monoclinic Ag5 Cu3 (space group C2/m) by SevenNet-l3i5 (machine-learned potential) → volume 16 Å³/atom
tetragonal Fe2 Pd1 Ti3(110) (space group P4/mmm), 10.1 Å thick by HSE06 → density of states within about 0.2 eV of the Fermi level 0.435 states/eV per atom
monoclinic Ge1 O8 Si2 Sn1 (space group P2/m), neutral vacant Ge site, periodic cell with 48 atoms by r2SCAN → calculated widest gap near the Fermi level 2.878 eV, calculated gap between filled and empty levels 0.000 eV
monoclinic In2 Ni2 Sr1(110) (space group C2/m), 11.4 Å thick by HISS → work function 4.0 eV
triclinic Cd1 Cu2 Ge1 S1 Se3 (space group P1), Hg-for-Cd substitution, 1 out of 5 by LDA (remark: doubtful: it includes the strain energy of another functional's geometry) → substitution energy 0.6 eV
Te2Se (space group R3m), sheet, 1 layer by rVV10 (remark: doubtful) → electron affinity 5.2 eV
Ru10Pd2Ga11Pb (space group P1) by PBEsol → density of states within about 0.4 eV of the Fermi level 0.565 states/eV per atom
triclinic Ag5 In2 Sn2(010) (space group P1̄), 20.3 Å thick by PBEsol → mean distance to the nearest neighbour 2.859 Å, distance between the film's outermost nuclei 18.23 Å, shortest distance between two atoms 2.793 Å
tetragonal Ge4 Si3 (space group I4̄m2), neutral Ge-on-Si antisite (site 2 of 3), periodic cell with 70 atoms by r2SCAN → mean outward shift of the defect site's first shell of neighbours 0.038 Å, largest shift of a host atom 0.039 Å
orthorhombic Ba1 Ni1 O5 Yb2(100) (space group Immm), 7.4 Å thick by optPBE-vdW (remark: doubtful: the cells may be in different spin or electronic states, so their differences needn't come from the stated change; 4f levels left out; 4f moments left out) → calculated smallest direct gap 1.329 eV
tetragonal Al1 Pt5(110) (space group P4/mmm), 5.9 Å thick by mBEEF (remark: doubtful: it includes the strain energy of another functional's geometry) → surface energy 1.9 J/m2
cubic P1 Pd1 Ru1(110) (space group F4̄3m), 9.8 Å thick by SCAN+rVV10 → density of states within about 0.2 eV of the Fermi level 0.494 states/eV per atom
tetragonal Ag4 Au1(110) (space group I4/mmm), 4.1 Å thick by r2SCAN+SOC (remark: doubtful: it includes the strain energy of another functional's geometry) → surface energy 1.1 J/m2
MgYPt2P2 (space group P63/mmc), Lu substituting for Y, 1 in 6 by rev-vdW-DF2 (remark: doubtful: it includes the strain energy of another functional's geometry) → substitution energy 0.4 eV
orthorhombic Ba1 Ge1 Ni1 (space group Cmce) by optPBE-vdW → density of states within about 0.4 eV of the Fermi level 0.729 states/eV per atom
orthorhombic As3 Ba2 Ta1 (space group Cmcm) by PBEsol → calculated band gap 0.0 eV
rhombohedral H2 S2 Se1 Th2 (space group R3̄m), ultrathin sheet, 2-layer slab by HSEsol → calculated band gap 3.5 eV
cubic Ge1 Pt1 Sr1 (space group P2₁3) by HSE06 (remark: doubtful: it includes the strain energy of another functional's geometry) → energy of formation -1.0 eV/atom
tetragonal Co1 Ge2 Hf1 (space group P4/nmm) by r2SCAN+rVV10 → volume 15 Å³/atom
monoclinic Al7 As7 In1 Sb1 (space group Cm), neutral vacant As site (site 7 of 7), periodic cell with 48 atoms by r2SCAN → mean outward shift of the defect site's first shell of neighbours -0.179 Å, largest shift of a host atom 0.579 Å
Sc3MoN4 (space group P2/c), (010) surface, 12.4 Å film by PBEsol → work function 2.2 eV
Sc3Hf2ZrN6 (space group C2/m), (010) surface, 4.8 Å film by HSEsol → calculated band gap 0.0 eV
monoclinic Li2 Mn1 S4 Sc1 (space group P2/m), neutral vacant S site (next to 3 Li, 2 Mn and 1 Sc), periodic cell with 32 atoms by HSE06 → density of states within about 0.4 eV of the Fermi level 0.031 states/eV per atom, spin polarisation near the Fermi level 99.99 %, net spin moment of the cell 18 μB, largest spin moment on one atom 4.513 μB
SOD-zinc oxide by LDA → calculated widest gap near the Fermi level 0.978 eV, calculated gap between filled and empty levels 0.978 eV; vs measured: ZnO (P63mc): band gap 3.37 eV (powder, 10 K, photoluminescence)
tetragonal Cu1 Hf4 Zn1(110) (space group P4/mmm), 4.5 Å thick by TM → work function 4.2 eV
hexagonal In1 Ti2 (space group P6₃/mmc) by PBEsol → elastic constant C33 230.2 GPa, elastic constant C44 50.82 GPa, Poisson's ratio (Hill average) 0.300, longitudinal speed of sound in a polycrystal 5.365 km/s, transverse speed of sound in a polycrystal 2.868 km/s, elastic Debye temperature 364.6 K
tetragonal Ni1 Ru1 W2 (space group P4/mmm) by PBEsol → density of states within about 0.4 eV of the Fermi level 0.603 states/eV per atom
tetragonal Pt2 Rh1 Ti3(110) (space group P4/mmm), 8.0 Å thick by HISS → work function 4.0 eV
trigonal Hf3 S7 Se1 Ta1 (space group P3m1) by vdW-DF-C09 → density of states within about 0.4 eV of the Fermi level 0.228 states/eV per atom
orthorhombic strontium hafnate (space group Cmcm) by HSE06 → calculated widest gap near the Fermi level 5.584 eV, calculated gap between filled and empty levels 5.584 eV; vs measured: SrHfO3 (cubic perovskite, Pm-3m): band gap 6.1 eV
Ti3Nb3C2As2 (space group Cm) by r2SCAN → density 6.968 g/cm³, mean distance to the nearest neighbour 2.255 Å, lattice constant a 10.37 Å, lattice constant b 3.330 Å, lattice constant c 8.227 Å, β of the conventional cell 90.03 °
Bi2Se2Te (space group Immm) by r2SCAN+rVV10 → volume 33 Å³/atom; vs measured: Bi2Se2Te (R-3m): volume 29.43 Å³/atom (diffraction)